Simulation summary

KNa2AuSe2 (Pnnm) was studied in WC (remark: doubtful: it relaxed to a cell whose proportions differ from the given one's by over 8%), where its E_f equals -0.85 eV atom⁻¹.

Within PET-MAD-S 1.6 (machine-learned potential), RbAgHfF6 (P312) is found to have a G_Hill of 7.50 GPa, a modulus of elasticity (Hill average) of 20.43 GPa, an elastic stiffness c11 of 42.03 GPa, an elastic stiffness c12 of 31.92 GPa, an elastic stiffness c13 of 16.81 GPa and an elastic stiffness c33 of 24.70 GPa.

Hg2As3P (Pc) was studied in HISS (remark: doubtful), where its harmonic average of the effective mass of holes over crystal directions equals 0.506 mₑ.

Within DFT-PBEsol, orthorhombic Au₂CdHfSe₂Te₂ (Fmm2) (on the lattice of Ag2CdHfSe2Te2) is found to have a calculated smallest direct gap of 0.593 eV.

Within DFT-r2SCAN, tetragonal RhNi₂Al₃ (P4/mmm) is found to have an a-axis lattice constant of 2.904 Å, a length of lattice vector c of 8.724 Å, a theoretical density of 6.798 g/cc and a mean nearest-neighbour distance of 2.503 Å.

Within DFT-r2SCAN, magnesium aluminum oxide spinel (Fd3̄m) is found to have an E_f of -3.26 eV atom⁻¹. Experimentally, it has a formation enthalpy of -2288 kJ/mol (spinel, 298 K).

Zr4SiC2Sb (P-6m2) was studied in DFT (LDA) (remark: doubtful: it includes the strain energy of another functional's geometry), where its E_f equals -0.89 eV atom⁻¹.

2H-silicon carbide (-0.8% uniaxial strain along [1-100]) was studied in PET-OMat-S (machine-learned potential), where its average volume per atom equals 10.4 Å³/atom. Measurements on unstrained SiC (P63mc) find a volume of 10.34 Å³/atom (diffraction).

Within MS-B86bl, trigonal Mg₃Sn₃S₂Se₄ (P3̄m1) is found to have a calculated energy gap of 0.00 eV.

Within DFT-r2SCAN, Rb2LiInBr2Cl4 (P-1) is found to have an E_f of -1.85 eV atom⁻¹.

roaldite (tetrairon nitride) was studied in DFT-HSE06, where its DOS within ~0.4 eV of E_F equals 0.310 states/eV per atom, its electron spin polarization in an energy window around E_F equals -75.62 % and its highest spin magnetic moment among all atomic sites equals 3.127 μ_B. When it is measured, the ordered moment is 2 μB (for Fe, face-centre site).

orthorhombic WAu₅ (Cmmm) was studied in PET-OMAD-S (machine-learned potential), where its incompressibility equals 191 GPa.

tetragonal zirconium dioxide (P4₂/nmc) (+2% uniaxial strain along [001]) was studied in DFT-r2SCAN, where its energy difference ΔE with respect to the unstrained lattice equals 3.729 meV atom⁻¹ and its uniaxial stress σ (positive in tension) equals 5.139 GPa.

trigonal KCaBiI₆ (P312) (+1.6% biaxial strain in the (0001) plane, other dimensions held) was studied in DFT-r2SCAN, where its energy difference ΔE with respect to the unstrained lattice equals 2.367 meV atom⁻¹ and its average in-plane stress (σ_xx + σ_yy)/2 (tensile > 0) equals 0.488 GPa.

monoclinic Ca₂AuGa₃ (Cm) (-2.4% uniaxial strain along [001], other dimensions held) was studied in DFT-HSE06, where its calculated energy gap equals 0.00 eV.

Within mBJ, cubic Ba₂ZrPtO₆ (Fm3̄m) (remark: doubtful) is found to have a harmonic average of the effective mass of holes over crystal directions of 2.333 mₑ.